Al1 In1 N1 Sb1 (P3m1, #156) was studied in DFT (PBEsol), where its volume equals 21.4 Å³/atom.
Within DFT (PBE), Nb1 Si8 Ti4 Zr3 (Pmm2, #25) (+1.6% biaxial strain in the (001) plane) is found to have a density of states within about 0.4 eV of the Fermi level of 0.581 states/eV per atom, an energy relative to the unstrained cell of 5.708 meV/atom and a mean in-plane stress, positive in tension of 3.449 GPa.
NbSe2 (niobium(IV) selenide) (I41/amd, #141) was studied in MACE-MPA-0 (machine-learned potential), where its volume equals 22.2 Å³/atom. When NbSe2 (P-6m2) is measured, the volume is 22.24 Å³/atom (diffraction).
Within DFT (r2SCAN), Cd1 Co1 F4 (I41/a, #88) is found to have a largest spin moment on one atom of 2.760 μB.
As2 Ga2 In1 Sb1 (P3m1, #156) was studied in DFT (PBEsol) (remark: doubtful), where its shear modulus (Hill average) equals 29.52 GPa, its Young's modulus (Hill average) equals 75.21 GPa, its elastic constant C11 equals 97.06 GPa, its elastic constant C12 equals 34.77 GPa, its elastic constant C13 equals 29.80 GPa and its elastic constant C33 equals 116.9 GPa.
Within DFT (PBEsol), CaCdSnH2 (P3m1) is found to have a bulk modulus of 44 GPa.
Within PBE+U, Ca1 Mn4 O12 Zn3 (Im-3, #204) is found to have a largest spin moment on one atom of 3.190 μB.
Within PBE+D3(BJ), Be1 Cd1 S1 Se1 (P3m1, #156) is found to have a bulk modulus of 63 GPa.
Within DFT (r2SCAN), Si2CGe (P3m1) (-2.4% uniaxial strain along [0001]) is found to have a volume of 15.0 Å³/atom.
Within Tersoff (force field), Ge1 Si1 (P-6m2, #187) (+1.6% biaxial strain in the (10-10) plane) is found to have an energy relative to the unstrained cell of 6.055 meV/atom and a mean in-plane stress, positive in tension of 2.788 GPa.
Within DFT (PBEsol), Rh2 Ru3 (C2/m, #12) is found to have a density of states within about 0.2 eV of the Fermi level of 1.038 states/eV per atom.
Within DFT (PBE), Ag1 Al1 Cu2 (Fm-3m, #225) is found to have a volume of 14.2 Å³/atom.
Within SevenNet-l3i5 (machine-learned potential), Ga1 In1 N2 (P3m1, #156) (-1% biaxial strain in the (0001) plane) is found to have a volume of 13.7 Å³/atom.
Within rev-vdW-DF2, CrPtSe4 (P-3m1) is found to have a lattice constant a of 3.679 Å, a lattice constant c of 10.49 Å, a density of 7.601 g/cm³ and a mean distance to the nearest neighbour of 2.516 Å.
S8 Ti2 V1 W1 (Cmm2, #35) (+3.6% biaxial strain in the (001) plane, other dimensions held) was studied in GFN1-xTB (tight binding) (remark: doubtful: it relaxed to a cell whose proportions differ from the given one's by over 8%), where its density of states within about 0.4 eV of the Fermi level equals 1.511 states/eV per atom, its energy relative to the unstrained cell equals 25.48 meV/atom and its mean in-plane stress, positive in tension equals 5.356 GPa.
Within rev-vdW-DF2, Mg1 O2 Sn1 (P4mm, #99) is found to have a lowest optical phonon at the zone centre (negative if imaginary) of 195.8 cm⁻¹.
Within DFT (r2SCAN), L21 MnCo2Sb is found to have a net magnetic moment of 1.50 μB/atom.
Cd5 Se4 Te1 (Imm2, #44) was studied in optB88-vdW, where its elastic Debye temperature equals 165.1 K.
Ge1 O8 Si2 Sn1 (P2/m, #10) (+3% uniaxial strain along [010], other dimensions held) was studied in DFT (PBE), where its lowest optical phonon at the zone centre (negative if imaginary) equals 141.2 cm⁻¹, its mean electronic relative permittivity equals 4.254 and its long-wavelength refractive index (mean over directions) equals 2.062.
IrPt7 (Cmmm) (-1% biaxial strain in the (001) plane) was studied in DFT (PBEsol), where its lattice constant a equals 5.476 Å, its lattice constant b equals 10.93 Å, its lattice constant c equals 3.956 Å, its density equals 21.84 g/cm³, its mean distance to the nearest neighbour equals 2.715 Å and its shortest distance from Pt to its first shell of neighbours equals 2.707 Å.
Within DFT (PBE), B1 In1 N1 Sb1 (Pmm2, #25) is found to have a formation energy of 0.06 eV/atom.
Within DFT (PBE), Ag2 Br1 Cl1 (R-3m, #166) (-1.5% biaxial strain in the (0001) plane) is found to have a volume of 23.2 Å³/atom.
Within GFN1-xTB (tight binding), Co4 Ni1 Si10 (I4/m, #87) (-2.25% biaxial strain in the (001) plane) is found to have an energy relative to the unstrained cell of 6.387 meV/atom and a mean in-plane stress, positive in tension of -3.160 GPa.
Within HSE06@PBE, Au6 Cs4 S5 (P31m, #157) (+0.5% uniaxial strain along [0001]) is found to have a computed smallest direct gap of 3.159 eV.
Within DFT (PBEsol), a sheet of Hf4 S12 Sn1 Zr1 is found to have a mean distance to the nearest neighbour of 2.530 Å, a height between the outermost atoms of 2.933 Å, a lattice constant a of 7.225 Å, a lattice constant b of 9.559 Å and a mean distance from the Zr site to its 6 nearest neighbours of 2.556 Å.
Al4 As3 P1 (Pmm2, #25) was studied in LAK (remark: doubtful), where its hole mass (harmonic mean over directions) equals 0.346 m_e.
fcc cobalt metal (spins alternating (111) planes) was studied in DFT (PBE) (remark: doubtful: it includes the strain energy of another functional's geometry), where its energy relative to the ferromagnetic start equals 235.2 meV per Co atom.
Within DFT (PBE), delafossite copper indium oxide (-2% uniaxial strain along [0001]) is found to have a mean transverse strain of 0.841 %.
Within DFT (PBE), Co1 Ni4 Si10 (I4/mmm, #139) (+2% biaxial strain in the (001) plane) is found to have a volume of 13.4 Å³/atom.
Na2 Nb1 O6 V1 (Fm-3m, #225) was studied in SevenNet-0 (machine-learned potential) (remark: without LO-TO splitting), where its highest zone-center phonon frequency equals 859 cm-1.
Ag1 Bi1 Cl1 N1 (R3m, #160) was studied in DFT (LDA), where its volume equals 18.6 Å³/atom.
Within HSE06@PBE, Ge1 Mg2 N4 Si1 (Pc, #7) (+3.6% uniaxial strain along [100]) is found to have a computed smallest direct gap of 4.831 eV.